Computed values

tetragonal Co2NiZnN (cobalt nickel zinc nitride) (P4/mmm, No. 123) by PET-OMat-S (machine-learned potential) -> elastic constant C44 61.92 GPa, Poisson's ratio (Hill average) 0.302, longitudinal speed of sound in a polycrystal 6.076 km/s, transverse speed of sound in a polycrystal 3.238 km/s, elastic Debye temperature 491.2 K
tetragonal intermetallic Nb3W4Mo (P4/mmm, No. 123) by PBEsol -> bulk modulus 263 GPa
trigonal intermetallic CuAu2AgIn (P3m1, No. 156) by PBEsol -> volume 18.3 Å³/atom
trigonal ordered Hg0.5Zn0.5Te (P3m1, No. 156) by r2SCAN -> volume 32.0 Å³/atom
Sc2CSb (P63/mmc) by CHGNet 0.3.0 (machine-learned potential) -> lowest optical phonon at the zone centre (negative if imaginary) 21.12 cm⁻¹
Zr2CAs (R3m) by TPSS -> density of states within about 0.2 eV of the Fermi level 0.668 states/eV per atom, mean Fermi velocity 3.534 10⁵ m/s
orthorhombic MoP (molybdenum phosphide) (Cmcm, No. 63) by r2SCAN -> density of states within about 0.2 eV of the Fermi level 0.573 states/eV per atom, mean Fermi velocity 5.323 10⁵ m/s
monoclinic intermetallic LaZnAl (C2/m, No. 12) by MS-PBEl -> computed band gap 0.00 eV
tetragonal CuNb2Sb3 (copper niobium antimonide) (P-4m2, No. 115), -1.5% uniaxial strain along [001] by PET-MAD-S 1.6 (machine-learned potential) -> lowest optical phonon at the zone centre (negative if imaginary) 89.15 cm⁻¹
trigonal K6O2S (P-31m, No. 162) by PBEsol -> lattice constant a 6.871 Å, lattice constant c 6.595 Å, density 1.839 g/cm³, mean distance to the nearest neighbour 2.651 Å, mean distance from K to its 2 nearest neighbours 2.585 Å
Ni2SiO4 spinel, -0.8% biaxial strain in the (110) plane by SevenNet-0 (machine-learned potential) -> volume 9.5 Å³/atom [experiment: unstrained Ni2SiO4 (Fd-3m): volume 9.30 Å³/atom (296 K, diffraction)]
cubic MgNiSb (magnesium nickel antimonide) (F-43m, No. 216), on the lattice of InNiSb by LDA -> magnetic moment 0.00 μB/atom